With r²SCAN+rVV10, we obtain for the (012) facet of epsilon-zinc hydroxide a surface energy γ of 0.78 J m⁻².

With G0W0 from r²SCAN (with r²SCAN's spin-orbit coupling added), we obtain for WNbKO6 in #46 a computed lowest direct energy gap at the G0W0 level including spin–orbit interaction of 4.81 eV and a computed energy of the minimum direct gap above Eg in G₀W₀ with SO coupling of 0.00 eV.

With a photovoltaic cell's simulation (drift-diffusion, with HSE06's gap and AMSET on r²SCAN's bands), we obtain for Cu3PSe3S in Cm a laser power converter efficiency at a wavelength of 638 nm of 42.7 %, a J–V curve fill factor at a laser wavelength of 638 nm of 83 %, a short-circuit responsivity under a 638 nm laser of 511 mA/W and an open-circuit voltage under 638 nm laser illumination of 1.00 V.

Calculations on Co17Hf2 in #166 with PBEsol+DMFT at 600 K with a fixed double counting yield a magnetic-ion contribution to the states at the poorer edge of the DMFT gap (0 if there is no gap or a wide band sets it) of 0.00 % and a site-averaged persistent magnetic moment μ_Co in DMFT of 0.63 Bohr magnetons.

Calculations on the (111) facet of RuThSi2 in #11 with DFT (r2SCAN) yield a surface energy γ of 1.49 J m⁻².

With hybrid DFT (HSE06), we obtain for RuGa2 in Fddd a computed band-gap energy of 0.59 eV. Experiment gives RuGa2 (Fddd) a band gap of 0.36 eV (polycrystal, 95% dense, Arrhenius fit of resistivity above 500 K).

With r²SCAN+rVV10, we obtain for the (130) facet of HgCa2As2 in #36 an ionization potential of 3.63 eV.

Calculations on BaCd2P2O8 in #148 with AFQMC on cohesion (against r²SCAN) yield a change in cohesive energy on going from DFT to auxiliary-field QMC of -0.04 eV per atom.

Calculations on Ga3Ni2Dy3 in #63 with DFT (r2SCAN) yield a D_calc of 8.81 g/cm^3, an energy relative to competing phases of 24 meV per atom and a density of states at the Fermi level of 0.75 per eV per atom.

With r²SCAN+rVV10, we obtain for Y4Ba3O9 in #155 a D_calc of 5.60 g/cm^3, an energy relative to competing phases of 31 meV per atom and a cohesive energy of the solid of 6.62 eV per atom.

With PBEsol+DMFT at 600 K with a fixed double counting, we obtain for Cu8Co in #139 a magnetic-ion contribution to the states at the poorer edge of the DMFT gap (0 if there is no gap or a wide band sets it) of 0.00 %.

Calculations on Ga4Ti2Zr in #139 with DFT (r2SCAN) yield a shear modulus μ of 76 GPa and an elastic modulus of 189 GPa.